First-principles data

compound, symmetry, case, theory, remark, result, experimental value
Bi2Sn2Cu3Au, "P3m1, no. 156", -, DFT-r2SCAN, -, E_f 0.04 eV per atom, -
Cu4Pt5Mo (101), "P4/mmm, no. 123", 10.9 Å film, DFT-r2SCAN, -, DOS within ~0.2 eV of EF 0.710 states/eV per atom, -
CaCs2ClI3 (010), "Immm, no. 71", 12.1 Å film, SG4, -, E_vac − E_CBM 1.54 eV, -
Ga4Nb2Ti (101), "I4/mmm, no. 139", 4.2 Å film, DFT-r2SCAN, -, surface energy 1.51 J m-2, -
ilmenite-type LN, -, "Al incorporated on the Li sublattice, 1 in 8", AM05, -, calculated max. energy gap near EF 3.319 eV; calculated gap between the highest occupied and lowest unoccupied levels 0.000 eV, undoped LiNbO3 (R3c): band gap 4.09 eV (UV absorption edge)
InAlCdO4, "Imma, no. 74", -, SCAN+rVV10, doubtful, hole eff. mass (directional harmonic avg.) 1.421 mₑ, -
TlU2Se6 (100), "Immm, no. 71", 3.9 Å film, DFT-r2SCAN, -, calculated energy band gap 0.00 eV, -
Al4Mo (101), "I4/m, no. 87", 12.4 Å film, DFT-HSE06, doubtful: it includes the strain energy of another functional's geometry, surface energy 1.71 J m-2, -
chalcopyrite CdSiAs2, I-42d, -, DFT-r2SCAN, -, E_f -0.20 eV per atom, formation enthalpy -74.5 kJ/mol
AuBa8N2, "C2/m, no. 12", "Sr incorporated on the Ba sublattice (6-fold site), 12.5% Sr", DFT-PBEsol, -, DOS within ~0.4 eV of EF 0.882 states/eV per atom, -
ordered WS1.4Se0.6, "Cm, no. 8", -, PET-OMat-S+D3(BJ) (machine-learned potential), -, volume per atom 18.3 Å3/atom, -
HfZr2Ru3, P-3m1, -, PET-MAD-S 1.6 (machine-learned potential), without LO-TO splitting, highest optical phonon frequency at Γ 195 1/cm, -
Sr2YRh4Sb3, P-4m2, "neutral Sb interstitial, 30-atom cell, from the pure elements", r²SCAN+SOC, doubtful: it includes the strain energy of another functional's geometry, E_form 1.05 eV, -
Mg4Ag3In, P4/mmm, "neutral In vacancy, 64-atom cell, from the pure elements", DFT (LDA), doubtful: it includes the strain energy of another functional's geometry, E_form 0.67 eV, -
fcc iron, "Fm-3m, no. 225", "substitutional Sb, 1 in 27", MS-PBEl, doubtful: it includes the strain energy of another functional's geometry, energy of substitution -0.05 eV, -
RhBiF6, "R-3, no. 148", "Sb incorporated on the Bi sublattice, 1 in 4", DFT-PBEsol, -, energy of substitution 0.60 eV, -